Computed values

Compound  Symmetry  System  Method  Volume [A^3/atom]  experiment
SnPr2S5  Pbam  -  r2SCAN meta-GGA  22.4  volume = 21.63 Å³/atom (293 K, diffraction)
Ba2SiO4  P63  -  r2SCAN meta-GGA  16.3  Ba2SiO4 (Pnma): volume = 15.84 Å³/atom (diffraction)
YBi2CuO4Cl2  I-4m2  -  HSE06 hybrid DFT  17.3  -
PbSe2  I4/mcm  -  r2SCAN+rVV10  26.8  -
GaRu2Sc3Ge2  Cmcm  -  r2SCAN meta-GGA  17.9  -
Mo2TiZrO10  P-1  -  r2SCAN+rVV10  12.6  -
Ga2P2HCl  P21/m  -  r2SCAN+rVV10  20.0  -
Ca3Sr3Li8Si4N12  P2  -  r2SCAN meta-GGA  11.7  -
Cr6FeMn5N12  Cm  -  r2SCAN meta-GGA  9.2  -
W4VSb  P4/nmm  -  r2SCAN meta-GGA  17.5  -
MoCu2O4  P4/nbm  -  HSE06 hybrid DFT  19.2  -
Sn3HfO8  Cmmm  -  r2SCAN meta-GGA  12.2  -
InAuZn2S4  R-3m  -  r2SCAN meta-GGA  21.6  -
CuThPO  P4/nmm  -  r2SCAN meta-GGA  15.7  -
Co14Y21RbSi14Cl14  P-3  -  r2SCAN+rVV10  23.2  -
CrN  P-6m2  no spin  r2SCAN meta-GGA  7.9  CrN (Fm-3m): volume = 8.92 Å³/atom (diffraction)